DFT results

* trigonal SrRhIO6 [P312]: HSE06 computed band gap 3.36 eV
* antifluorite diiridium phosphide: r2SCAN volume 14.2 Å³ per atom [observed: volume 14.19 Å³/atom (diffraction)]